DFT-r2SCAN predicts that InO4Ta in Pnc2 (at a temperature of 300 K) has a lattice thermal conductivity along the a axis of 12 W/(m·K), a κL,b of 11 W/(m·K) and a lattice thermal conductivity κl in the c direction of 8.9 W/(m·K). r2SCAN+U gives AsCoLiO4 in Pnma (at a temperature of 300 K) a lattice thermal conductivity along the a axis of 1.6 W/(m·K), a κL,b of 2.8 W/(m·K) and a lattice thermal conductivity κl in the c direction of 2.6 W/(m·K). DFT-r2SCAN predicts that Ga2O6SnSr in R-3 (at a temperature of 300 K) has a phonon thermal conductivity (κph) of 6.2 W/(m·K), an isotopically pure lattice thermal conductivity of 6.3 W/(m·K), a κ_lat (grain size 100 nm) of 4.2 W/(m·K), a lattice thermal diffusivity αL of 2.7 mm²/s, a volumetric heat capacity at constant volume of 2.30 MJ/(m³ K) and a mode-heat-capacity-weighted average anharmonic linewidth as a percentage of frequency of 2.5. DFT-r2SCAN gives lacroixite (AlFNaO4P) (at a temperature of 300 K) a phonon thermal conductivity (κph) of 5.8 W/(m·K), an isotopically pure lattice thermal conductivity of 5.8 W/(m·K), a κ_lat (grain size 100 nm) of 4.6 W/(m·K), a lattice thermal diffusivity αL of 2.2 mm²/s, a volumetric heat capacity at constant volume of 2.68 MJ/(m³ K) and a mode-heat-capacity-weighted average anharmonic linewidth as a percentage of frequency of 2.7. DFT-r2SCAN gives AlBa2BiO6 in Fm-3m (at a temperature of 600 K) a phonon thermal conductivity (κph) of 2.8 W/(m·K), an isotopically pure lattice thermal conductivity of 2.8 W/(m·K), a κ_lat (grain size 100 nm) of 2.5 W/(m·K), a lattice thermal diffusivity αL of 0.96 mm²/s, a volumetric heat capacity at constant volume of 2.93 MJ/(m³ K) and a mode-heat-capacity-weighted average anharmonic linewidth as a percentage of frequency of 7.3. DFT-r2SCAN gives Ca2CuF2O2 in I4/mmm (at a temperature of 600 K) a lattice thermal conductivity along the a axis of 4.4 W/(m·K), a κL,b of 4.4 W/(m·K) and a lattice thermal conductivity κl in the c direction of 2.7 W/(m·K). r2SCAN+U predicts that Cu2NiO4Sn in P2/m (at a temperature of 300 K) has a phonon thermal conductivity (κph) of 23 W/(m·K), an isotopically pure lattice thermal conductivity of 23 W/(m·K), a κ_lat (grain size 100 nm) of 9.8 W/(m·K), a lattice thermal diffusivity αL of 8.5 mm²/s, a volumetric heat capacity at constant volume of 2.67 MJ/(m³ K) and a mode-heat-capacity-weighted average anharmonic linewidth as a percentage of frequency of 1.2. DFT-r2SCAN gives LiScF4 in I41/a (at 300 K) a phonon thermal conductivity (κph) of 5.2 W/(m·K), an isotopically pure lattice thermal conductivity of 5.2 W/(m·K), a κ_lat (grain size 100 nm) of 4.3 W/(m·K), a lattice thermal diffusivity αL of 1.6 mm²/s, a volumetric heat capacity at constant volume of 3.24 MJ/(m³ K) and a mode-heat-capacity-weighted average anharmonic linewidth as a percentage of frequency of 3.4. DFT-r2SCAN gives FeN3Sr3 in P63/m (at a temperature of 600 K) (remark: metallic, and in good metals electrons carry most of the heat; the lattice part leaves out scattering by electrons, so may be too high) a phonon thermal conductivity (κph) of 2.3 W/(m·K), an isotopically pure lattice thermal conductivity of 2.3 W/(m·K), a κ_lat (grain size 100 nm) of 1.6 W/(m·K), a lattice thermal diffusivity αL of 1.1 mm²/s, a volumetric heat capacity at constant volume of 2.08 MJ/(m³ K) and a mode-heat-capacity-weighted average anharmonic linewidth as a percentage of frequency of 5.5. r2SCAN+rVV10 predicts that SrCa2Sb2 in P-3m1 (at 300 K) has a lattice thermal conductivity along the a axis of 2.9 W/(m·K), a κL,b of 2.9 W/(m·K) and a lattice thermal conductivity κl in the c direction of 3.4 W/(m·K). r2SCAN+U gives Co2NiO4Si in Cm (at a temperature of 300 K) a phonon thermal conductivity (κph) of 8.2 W/(m·K), an isotopically pure lattice thermal conductivity of 8.2 W/(m·K), a κ_lat (grain size 100 nm) of 5.6 W/(m·K), a lattice thermal diffusivity αL of 3.0 mm²/s, a volumetric heat capacity at constant volume of 2.74 MJ/(m³ K) and a mode-heat-capacity-weighted average anharmonic linewidth as a percentage of frequency of 1.9. DFT-r2SCAN gives Bi2GdIO4 in P4/mmm (at a temperature of 300 K) a phonon thermal conductivity (κph) of 5.9 W/(m·K), an isotopically pure lattice thermal conductivity of 5.9 W/(m·K), a κ_lat (grain size 100 nm) of 4.3 W/(m·K), a lattice thermal diffusivity αL of 3.1 mm²/s, a volumetric heat capacity at constant volume of 1.92 MJ/(m³ K) and a mode-heat-capacity-weighted average anharmonic linewidth as a percentage of frequency of 3.0. r2SCAN+U predicts that Cu2F6Fe in P21/c (at a temperature of 300 K) has a phonon thermal conductivity (κph) of 3.2 W/(m·K), an isotopically pure lattice thermal conductivity of 3.2 W/(m·K), a κ_lat (grain size 100 nm) of 2.7 W/(m·K), a lattice thermal diffusivity αL of 1.1 mm²/s, a volumetric heat capacity at constant volume of 2.93 MJ/(m³ K) and a mode-heat-capacity-weighted average anharmonic linewidth as a percentage of frequency of 3.9. DFT-r2SCAN predicts that N3Sr3V in Cmcm (at a temperature of 600 K) has a lattice thermal conductivity along the a axis of 2.0 W/(m·K), a κL,b of 2.1 W/(m·K) and a lattice thermal conductivity κl in the c direction of 2.2 W/(m·K). DFT-r2SCAN predicts that ClO3SeTm in Pnma (at a temperature of 300 K) has a lattice thermal conductivity along the a axis of 1.3 W/(m·K), a κL,b of 3.9 W/(m·K) and a lattice thermal conductivity κl in the c direction of 2.3 W/(m·K). DFT-r2SCAN predicts that ScSe2 in C2/m (at a temperature of 600 K) has a phonon thermal conductivity (κph) of 2.4 W/(m·K), an isotopically pure lattice thermal conductivity of 2.4 W/(m·K), a κ_lat (grain size 100 nm) of 1.9 W/(m·K), a lattice thermal diffusivity αL of 1.4 mm²/s, a volumetric heat capacity at constant volume of 1.76 MJ/(m³ K) and a mode-heat-capacity-weighted average anharmonic linewidth as a percentage of frequency of 4.1. DFT-r2SCAN predicts that Mg2BN2Br in C2/c (at 600 K) has a phonon thermal conductivity (κph) of 2.3 W/(m·K), an isotopically pure lattice thermal conductivity of 2.3 W/(m·K), a κ_lat (grain size 100 nm) of 2.0 W/(m·K), a lattice thermal diffusivity αL of 0.97 mm²/s, a volumetric heat capacity at constant volume of 2.37 MJ/(m³ K) and a mode-heat-capacity-weighted average anharmonic linewidth as a percentage of frequency of 4.7. DFT-r2SCAN predicts that C7Y4 in P21/c (at a temperature of 600 K) has a phonon thermal conductivity (κph) of 2.5 W/(m·K), an isotopically pure lattice thermal conductivity of 2.5 W/(m·K), a κ_lat (grain size 100 nm) of 2.1 W/(m·K), a lattice thermal diffusivity αL of 1.0 mm²/s, a volumetric heat capacity at constant volume of 2.51 MJ/(m³ K) and a mode-heat-capacity-weighted average anharmonic linewidth as a percentage of frequency of 3.7. r2SCAN+rVV10 predicts that CaSe6Sr5 in C2/m (at a temperature of 300 K) has a lattice thermal conductivity along the a axis of 9.0 W/(m·K), a κL,b of 8.3 W/(m·K) and a lattice thermal conductivity κl in the c direction of 9.0 W/(m·K). Experiment gives AlO4Ta (C2/m) a thermal conductivity of 3.9 W/(m K) (polycrystal, 94.5% dense, 298 K, laser flash with DSC heat capacity). DFT-r2SCAN predicts that AlO4Ta in C2/m (at a temperature of 300 K) has a phonon thermal conductivity (κph) of 18 W/(m·K), an isotopically pure lattice thermal conductivity of 18 W/(m·K), a κ_lat (grain size 100 nm) of 8.4 W/(m·K), a lattice thermal diffusivity αL of 7.2 mm²/s, a volumetric heat capacity at constant volume of 2.47 MJ/(m³ K) and a mode-heat-capacity-weighted average anharmonic linewidth as a percentage of frequency of 1.3. r2SCAN+rVV10 predicts that AgNd3Se7Si in P63 (at a temperature of 300 K) has a phonon thermal conductivity (κph) of 1.7 W/(m·K), an isotopically pure lattice thermal conductivity of 1.7 W/(m·K), a κ_lat (grain size 100 nm) of 1.3 W/(m·K), a lattice thermal diffusivity αL of 1.0 mm²/s, a volumetric heat capacity at constant volume of 1.59 MJ/(m³ K) and a mode-heat-capacity-weighted average anharmonic linewidth as a percentage of frequency of 1.4. r2SCAN+rVV10 gives LaHBr2 in P63/mmc (at 300 K) a lattice thermal conductivity along the a axis of 9.0 W/(m·K), a κL,b of 9.0 W/(m·K) and a lattice thermal conductivity κl in the c direction of 1.2 W/(m·K). DFT-r2SCAN gives Cu2S2Se2SnZn in Fmm2 (at a temperature of 300 K) a phonon thermal conductivity (κph) of 7.2 W/(m·K), an isotopically pure lattice thermal conductivity of 7.3 W/(m·K), a κ_lat (grain size 100 nm) of 3.0 W/(m·K), a lattice thermal diffusivity αL of 4.0 mm²/s, a volumetric heat capacity at constant volume of 1.81 MJ/(m³ K) and a mode-heat-capacity-weighted average anharmonic linewidth as a percentage of frequency of 2.4. DFT-r2SCAN gives Li3PS4 in Pmn21 (at a temperature of 600 K) a lattice thermal conductivity along the a axis of 2.1 W/(m·K), a κL,b of 1.8 W/(m·K) and a lattice thermal conductivity κl in the c direction of 2.5 W/(m·K). DFT-r2SCAN gives ClHg2P3 in C2/c (at a temperature of 600 K) a lattice thermal conductivity along the a axis of 0.81 W/(m·K), a κL,b of 0.67 W/(m·K) and a lattice thermal conductivity κl in the c direction of 0.76 W/(m·K). r2SCAN+U predicts that CrGeO6Rh in P42nm (at a temperature of 300 K) has a phonon thermal conductivity (κph) of 35 W/(m·K), an isotopically pure lattice thermal conductivity of 35 W/(m·K), a κ_lat (grain size 100 nm) of 17 W/(m·K), a lattice thermal diffusivity αL of 12 mm²/s, a volumetric heat capacity at constant volume of 2.98 MJ/(m³ K) and a mode-heat-capacity-weighted average anharmonic linewidth as a percentage of frequency of 0.75. DFT-r2SCAN predicts that Hf2Pt4Sb4Ti in I-42m (at a temperature of 600 K) has a lattice thermal conductivity along the a axis of 5.1 W/(m·K), a κL,b of 5.1 W/(m·K) and a lattice thermal conductivity κl in the c direction of 4.6 W/(m·K). r2SCAN+rVV10 gives InGaAs2 in I-42d (at 600 K) a lattice thermal conductivity along the a axis of 7.7 W/(m·K), a κL,b of 7.7 W/(m·K) and a lattice thermal conductivity κl in the c direction of 6.9 W/(m·K). r2SCAN+U predicts that FO4PW in C2/c (at a temperature of 300 K) has a phonon thermal conductivity (κph) of 3.6 W/(m·K), an isotopically pure lattice thermal conductivity of 3.6 W/(m·K), a κ_lat (grain size 100 nm) of 2.9 W/(m·K), a lattice thermal diffusivity αL of 1.7 mm²/s, a volumetric heat capacity at constant volume of 2.08 MJ/(m³ K) and a mode-heat-capacity-weighted average anharmonic linewidth as a percentage of frequency of 2.4. DFT-r2SCAN predicts that Au2Nb3 in I4/mmm (at a temperature of 600 K) (remark: metallic, and in good metals electrons carry most of the heat; by r2SCAN, their part is 26 W/(m K) at 300 K; the lattice part leaves out scattering by electrons, so may be too high) has a lattice thermal conductivity along the a axis of 3.4 W/(m·K), a κL,b of 3.4 W/(m·K) and a lattice thermal conductivity κl in the c direction of 1.9 W/(m·K). DFT-r2SCAN gives N5Ta3 in Cmcm (at a temperature of 300 K) a phonon thermal conductivity (κph) of 14 W/(m·K), an isotopically pure lattice thermal conductivity of 14 W/(m·K), a κ_lat (grain size 100 nm) of 7.4 W/(m·K), a lattice thermal diffusivity αL of 5.9 mm²/s, a volumetric heat capacity at constant volume of 2.34 MJ/(m³ K) and a mode-heat-capacity-weighted average anharmonic linewidth as a percentage of frequency of 1.9. r2SCAN+rVV10 predicts that I6SnTh in P-31c (at a temperature of 300 K) has a phonon thermal conductivity (κph) of 0.39 W/(m·K), an isotopically pure lattice thermal conductivity of 0.39 W/(m·K), a κ_lat (grain size 100 nm) of 0.36 W/(m·K), a lattice thermal diffusivity αL of 0.42 mm²/s, a volumetric heat capacity at constant volume of 0.94 MJ/(m³ K) and a mode-heat-capacity-weighted average anharmonic linewidth as a percentage of frequency of 5.7.